{"compound": "SrMgHf2O6", "space_group": "I-42m", "method": "SevenNet-0 (machine-learned potential)", "remark": "doubtful: the cell and its end members may not have kept one structure", "energy of mixing from SrHfO3 and MgHfO3 in the I4/mcm structure [meV/atom]": -31.70}
{"compound": "rhombohedral Nb2CN", "space_group": "R-3m, no. 166", "system": "V_{N}^{×} center, 28-site supercell, all Δμ = 0 relative to the elemental phases", "method": "PET-OMAD-S (machine-learned potential)", "formation energy [eV]": 1.59}
{"compound": "orthorhombic germanium monosulfide", "space_group": "Pnma, no. 62", "system": "isolated sheet, 3 monolayers", "lab value": "GeS (Pnma): electron affinity 4.11 eV (photoemission ionisation energy minus band gap)", "method": "HSE06@PBE", "electron affinity [eV]": 3.27}
{"compound": "trigonal Al2GaB3N3P3", "space_group": "P31m, no. 157", "method": "revPBE", "volume [Å³ per atom]": 12.0}
{"compound": "rhombohedral SrPb2Al3Ge3H3", "space_group": "R3, no. 146", "method": "DFT-PBEsol", "volume [Å³ per atom]": 18.7}
{"compound": "orthorhombic Ba3Al2Si2(010) surface", "space_group": "Immm, no. 71", "system": "thickness t = 7.7 Å", "method": "PET-OMAD-S (machine-learned potential)", "surface energy [J/m²]": 0.66}
{"compound": "tetragonal LuScP2(110) surface", "space_group": "P4/mmm, no. 123", "system": "thickness t = 8.2 Å", "method": "AM05", "work function [eV]": 3.83}
{"compound": "Hf3Se5Te", "space_group": "R3", "method": "HSE06@PBE", "computed band gap [eV]": 0.78}